DFT results

Within r2SCAN, a Nb-on-Si substitution (Nb_Si) in SiO₂ [P6₃22, no. 182] (1 of 12 replaced) (remark: doubtful) is found to have a largest spin moment on one atom of 0.541 μB.
UOSe [P4/nmm, no. 129] was studied in r2SCAN, where its largest spin moment on one atom equals 2.071 μB. Experimentally, it has an ordered moment of 2.21 μB (for U, 4.2 K).
the (112̄0) MgY₂CoO₆ surface [R3̄, no. 148] (thickness t = 5.4 Å) was studied in r2SCAN+rVV10, where its largest spin moment on one atom equals 2.119 μB.
Within PBEsol, RbMgCrF₆ [P312, no. 149] is found to have a largest spin moment on one atom of 2.507 μB.
the (100) Cu₂Ge₃O₈ surface [C2/m, no. 12] (thickness t = 9.6 Å) was studied in HLE16 (remark: not the ground state), where its largest spin moment on one atom equals 0.495 μB.
An ultrathin sheet of NpOI [P4/nmm, no. 129] (1L nanosheet) was studied in rVV10, where its largest spin moment on one atom equals 3.312 μB.
LaFe [R3̄m, no. 166] was studied in HSE06 (remark: doubtful: the result may owe much to the strain of another method's geometry), where its largest spin moment on one atom equals 2.813 μB.
A Mo-on-Si substitution (Mo_Si) in Ba₃SiO₅ [I4/mcm, no. 140] (1 of 4 replaced) was studied in HSE06 (remark: doubtful: differences from other cells or methods may come from unequal k-meshes, smearings or other settings), where its largest spin moment on one atom equals 1.000 μB.
Within r2SCAN, a film, in (100) orientation, of Ta₈Pd (about 10 Å thick, with titanium in place of the outermost tantalum) (remark: doubtful) is found to have a largest spin moment on one atom of 0.707 μB.
Within LDA, Y₆VO₁₂ [R3̄, no. 148] (remark: doubtful: a missing or small moment may come from starting with too little spin, or none) is found to have a largest spin moment on one atom of 0.000 μB.
The (110) surface of Cd2Mn3O8 [C2/m] (15.1 Å film) was studied in HSE06 (remark: not the ground state), where its largest spin moment on one atom equals 2.787 μB.
The (11-20) surface of PdNiF6 [R-3] (9.8 Å film) was studied in HSE06, where its largest spin moment on one atom equals 1.784 μB.